First-principles data

crystal	space group	case	functional	remark	result	lab value
NiLiO2	P4/mmm	+1.5% biaxial (110) strain at constant perpendicular cell length	SevenNet-0 (machine-learned potential)	-	energy relative to the unstrained structure 4.339 meV atom⁻¹; mean in-plane stress σ∥ (positive = tensile) 5.425 GPa	-
GeSi3	P3m1	P = 2 GPa	GGA-PBEsol	doubtful: the gap is so narrow that the bands may be inverted	direction-averaged hole mass mh (harmonic mean) 0.209 m₀	-
TaSi4C5	R3m	-	GGA-PBEsol	-	D(E) averaged from about 0.2 eV below to about 0.2 eV above EF 0.284 states/eV per atom	-
ZnF2	Fm-3m	P = 2.5 GPa	GGA-PBE	doubtful: it includes the strain energy of another functional's geometry	enthalpy difference with respect to the rutile structure 122.1 meV atom⁻¹	-
InSbTeSe	Ima2	-	LDA	-	D(E) averaged from about 0.2 eV below to about 0.2 eV above EF 0.341 states/eV per atom	-
Al2Ga2GeO8	C2/m	+2.4% uniaxial deformation along [001], cell otherwise fixed	GGA-PBE	-	average nearest-neighbor distance 1.837 Å; shortest O–X distance (X in the first shell) 1.773 Å; longest O bond length in the first coordination shell 1.974 Å	-
ZnCl2	R-3m	-	LDA	-	volume 19.8 A^3/atom	ZnCl2 (P21/c): volume = 25.10 Å³/atom (diffraction)
ZrSiCSn	P3m1	-	GGA-PBE	-	D(E) averaged from about 0.2 eV below to about 0.2 eV above EF 0.403 states/eV per atom	-
MoSTe	P6_3mc	-	vdW-DF	-	elastic modulus C33 29.03 GPa; elastic modulus C44 7.39 GPa	-
TiSi2O6	C2	under uniaxial strain of -3.6% in the [010] direction	GGA-PBE	doubtful	electron effective mass 7.18 m₀	-
ZrGeO4	Pmn2_1	-	WC	-	direction-averaged hole mass mh (harmonic mean) 1.784 m₀	-
LaYAl2O6	P3m1	-	GGA-PBEsol	doubtful	direction-averaged hole mass mh (harmonic mean) 1.736 m₀	-
HfTiCN	P4/mmm	under biaxial strain of -1% in the (001) plane	GGA-PBEsol	-	min. optical phonon freq. at Γ (imag. as negative) 228.2 1/cm	-
wurtzite BN	-	+1.6% biaxial (10-10) strain at constant perpendicular cell length	GGA-PBEsol	without LO-TO splitting	top zone-centre optical mode 1094 1/cm	unstrained BN (hexagonal, AA' stacking, P63/mmc): highest zone-centre phonon = 1366 cm⁻¹ (Raman spectroscopy)
GeSi3O8	P312	-	MACE-MPA-0 (machine-learned potential)	-	energy relative to the P3 ordering -0.590 meV atom⁻¹	-
TiSiC2	P3m1	-	RPBE	doubtful: it includes the strain energy of another functional's geometry	E_form -0.12 eV per atom	-
W2GeSi3	I41md	-	MACE-MPA-0 (machine-learned potential)	-	min. optical phonon freq. at Γ (imag. as negative) 111.4 1/cm	-
MoSeTe	P3m1	under biaxial strain of +1.5% in the (0001) plane	PBE+D3(BJ)	-	lattice parameter a 3.436 Å; c-axis lattice parameter 26.26 Å; density 7.485 g/cm^3; average nearest-neighbor distance 2.621 Å; shortest Mo–X distance (X in the first shell) 2.552 Å; longest Mo bond length in the first coordination shell 2.715 Å	-
romarchite (SnO)	-	under biaxial strain of -0.75% in the (001) plane	LDA	without LO-TO splitting	top zone-centre optical mode 484 1/cm	-
Cr4S3OBr4	-	sheet, +1% biaxial strain in its plane	LDA	doubtful	VBM depth below vacuum 5.73 eV	-
Co7Ti4Ge6	Im-3m	strained +6.75% in shear between [110] and [001]	GGA-PBEsol	-	average nearest-neighbor distance 2.395 Å; shortest Ti–X distance (X in the first shell) 2.605 Å; longest Ti bond length in the first coordination shell 2.803 Å	-
NiCoF4	Cmmm	strained +2.4% in shear between [001] and [010]	GGA-PBE	-	largest atomic spin magnetic moment 2.622 Bohr magnetons; energy relative to the unstrained structure -30.07 meV atom⁻¹; τ 0.853 GPa	-
ReVNb2	P2/m	under uniaxial strain of -1% in the [010] direction	GGA-PBEsol	-	D(E) averaged from about 0.2 eV below to about 0.2 eV above EF 0.743 states/eV per atom; mean magnitude of the group velocity on the Fermi surface 5.180 10⁵ m/s; energy relative to the unstrained structure 1.060 meV atom⁻¹; uniaxial stress (tension positive) -2.168 GPa	-
ZnHgTe2	P3m1	at the lattice parameters of CdZnTe2	GGA-PBEsol	-	min. optical phonon freq. at Γ (imag. as negative) 23.56 1/cm	-